First-principles data

LaY2In (P4/mmm) / r2SCAN meta-GGA / lanthanum 5d density of states at the Fermi energy per eV per lanthanum atom: 0.59 / lanthanum 4f density of states at the Fermi energy per eV per lanthanum atom: 0.082 / yttrium 4d density of states at the Fermi energy per eV per yttrium atom: 0.63 / indium 5s density of states at the Fermi energy per eV per indium atom: 0.015 / indium 5p density of states at the Fermi energy per eV per indium atom: 0.32
C8H10F2N6O3 (P-1) / r²SCAN+rVV10 shifted to the HSE06 gap / long-wavelength index of refraction: 1.76 / clamped-ion dielectric permittivity ε(∞): 3.11 / real refractive index (589 nm): 1.81 / zero-frequency electronic birefringence Δn(0): 0.523 / optical birefringence at 589 nm: 0.593 / Abbe value: 20
ZnRhCoGe (F-43m) / r2SCAN meta-GGA / first-neighbor distance r(Co–Ge): 2.55 Å / first-neighbor distance r(Co–Zn): 2.55 Å / first-neighbor distance r(Rh–Zn): 2.55 Å
Ga2AgCsCl8 (P-3) / r²SCAN+rVV10 / V/N: 27.1 Å^3/atom
Tl3VBr6 (P21/c) / r²SCAN+U+rVV10 / V/N: 31.8 Å^3/atom
Ni5SnSe2 (I4/mmm) / HSE06 hybrid DFT / largest absolute integrated magnetization in any Ni atomic sphere: 0.58 Bohr magnetons
SnNi2Sc2 (Immm) / r2SCAN meta-GGA / V/N: 17.1 Å^3/atom; vs expt.: SnNi2Sc2 (P4/mbm): volume = 17.00 Å³/atom (diffraction)
fcc Ir (Fm-3m) / r2SCAN meta-GGA / average Ir Bader charge: 0.00 e